Computed values

[r2SCAN] Ba2YbTaO6 (Fm-3m): magnetic moment = 0.10 μB/atom
[PBE0] Ba3P3O10Cl (Pca21): volume = 16.9 Å³/atom [experiment: volume = 16.64 Å³/atom (293 K, diffraction)]
[mTASK] MnYO3 (P6_3cm), based on the r²SCAN + U crystal structure: calculated least direct gap = 1.05 eV [experiment: optical gap = 1.28 eV (hexagonal, single crystal, 298 K, absorption edge)]
[PBE0] β-TiBa2O4: calculated band gap = 6.50 eV
[r2SCAN] hcp Y: lattice constant a = 3.641 Å, lattice constant c = 5.879 Å [experiment: a = 3.645, c = 5.731 Å (α, hcp, 298 K)]
[HSE06] Cs2CO3 (P2_1/c): formation energy = -1.78 eV/atom [experiment: formation enthalpy = -277.4 kcal/mol]
[r2SCAN] CdYb2S4 (Fd-3m): lattice constant a = 11.120 Å [experiment: a = 11.04 Å (spinel)]
[vdW-DF3-opt2] Sn2RbBr5 (I4/mcm): lattice constant a = 8.325 Å, lattice constant c = 14.427 Å [experiment: a = 8.433, c = 14.735 Å (tetragonal, (NH4)Pb2Br5 type, 295 K, neutron powder diffraction)]
[PBE+D3] LaRh (Cmcm): formation energy = -0.69 eV/atom [experiment: formation enthalpy = -113 kJ/mol (298 K, high temperature calorimetry)]
[B3LYP] Al2W3O12 (Pbcn) (remark: the highest of several in any direction): LO phonon at Γ = 1051 cm⁻¹
[r2SCAN] Ga2ZnO4 spinel, structure relaxed with r2SCAN+rVV10: electronic permittivity = 3.83 [experiment: electronic permittivity = 3.78 (single crystal, infrared ellipsometry)]
[DD-r2SCANH with spin-orbit coupling] Bi2SrO6 (P-31m), using the r²SCAN-relaxed structure: calculated band gap = 3.76 eV [experiment: optical gap = 2.0 eV (diffuse reflectance)]
[BLYP] EuF3 (Pnma): spin moment of Eu = 5.87 μB
[rVV10, Reuss's bound, as under hydrostatic pressure] calcite-type MnCO3: bulk modulus = 102 GPa [experiment: bulk modulus = 107 GPa (calcite structure, powder, 300 K, high-pressure energy-dispersive XRD)]
[SCAN] BiTeI (P3m1) (remark: without LO-TO splitting): highest zone-center phonon = 149 cm-1 [experiment: highest zone-centre phonon = 150 cm⁻¹ (trigonal layered ambient-pressure phase, single crystal, polarised Raman spectroscopy)]
[revPBE] rutile MnF2 (remark: in its own antiferromagnetic order): magnetic moment = 0.00 μB/atom
[B3LYP] Cu2CeSi2 (I4/mmm): formation energy = -0.55 eV/atom
[BLYP] α-InCl (remark: it relaxed far from the starting structure): lattice constant a = 13.538 Å [experiment: a = 12.368 Å (cubic)]
[revPBE] type-I clathrate Au3Ba4Ge20: volume = 25.0 Å³/atom [experiment: volume = 23.32 Å³/atom (diffraction)]
[r2SCAN, corrected for spin-orbit coupling] VAg2I3O11 (Pbca): formation energy = -0.73 eV/atom
[PBEsol] cubic SnCsCl3 (Pm-3m): formation energy = -1.49 eV/atom
[r2SCAN0] antifluorite Rb2O (Fm-3m): lattice constant a = 6.697 Å [experiment: a = 6.74 Å (fluorite, X-ray diffraction)]
[BEEF-vdW] EuF2 (Fm-3m) (remark: without LO-TO splitting): highest zone-center phonon = 262 cm-1
[LAK] CrK2O4 (Pnma): formation energy = -2.17 eV/atom [experiment: formation enthalpy = -1403.7 kJ/mol (298 K)]